DFT results

Crystal & Symmetry & System & Theory & Remark & Result & observed \\
\hline
monoclinic AsSeBr & P21/m & - & r2SCAN+D3(BJ)-ATM & - & E_f -0.38 eV per atom & - \\
Rb2MgCl2Br2 & I4/mmm & - & PBEsol & - & electron effective mass m* 0.36 m0 & - \\
orthorhombic In6P5N & C222 & - & PET-MAD-S 1.6 (machine-learned potential) & without LO-TO splitting & highest phonon wavenumber at q = 0 (without LO–TO splitting) 456 cm⁻¹ & - \\
orthorhombic HfSc2Mn3Ge3 & Amm2 & - & HSE06 & - & net magnetic moment μ 1.19 Bohr magnetons per atom & - \\
tetragonal PdAuIn2 & P4/mmm & - & LDA & - & density of states N(E) averaged over approximately EF ± 0.2 eV 0.276 states/eV per atom; average Fermi velocity 10.06 10⁵ m/s & - \\
tetragonal MnOsAl & P4/nmm & uniaxial [100] strain of +2%, laterally clamped & PET-OMat-S (machine-learned potential) & without LO-TO splitting & highest phonon wavenumber at q = 0 (without LO–TO splitting) 345 cm⁻¹ & - \\
Rb5HBr3F & Cm & - & SevenNet-l3i5 (machine-learned potential) & - & bulk modulus K 13 GPa & - \\
tetragonal MoRh6Sn & P4/mmm & - & PET-OMAD-S (machine-learned potential) & without LO-TO splitting & highest phonon wavenumber at q = 0 (without LO–TO splitting) 240 cm⁻¹ & - \\
rhombohedral K2RbBiF6 & R3 & +3% biaxial strain parallel to (11-20) & MACE-MPA-0 (machine-learned potential) & - & average volume per atom 23.4 Å³/atom & - \\
Na2CaSiSe4 & I-42m & - & PBEsol & - & calculated energy gap 1.99 eV & - \\
cubic IrPtCuGa & F-43m & - & r2SCAN+rVV10+SOC & - & density of states N(E) averaged over approximately EF ± 0.2 eV 0.352 states/eV per atom; average Fermi velocity 5.825 10⁵ m/s & - \\
cubic IrRhZnSi & F-43m & - & PBEsol+DMFT & - & calculated energy gap 0.00 eV & - \\
Ca2Zn2Al & Immm & - & HSE06 & - & bulk modulus K 43 GPa & - \\
Cu2GaAsSe4 & I-42m & - & PET-OMat-S (machine-learned potential) & without LO-TO splitting & highest phonon wavenumber at q = 0 (without LO–TO splitting) 215 cm⁻¹ & - \\
A-type Y2O3 & P-3m1 & +2.4% biaxial strain in the (0001) plane & PBEsol & without LO-TO splitting & highest phonon wavenumber at q = 0 (without LO–TO splitting) 472 cm⁻¹ & unstrained Y2O3 (Ia-3): highest zone-centre phonon 592 cm⁻¹ (powder, Raman) \\
SnGe & R-3m & at 0.5 GPa & HSE06 & - & density of states N(E) averaged over approximately EF ± 0.2 eV 0.104 states/eV per atom & - \\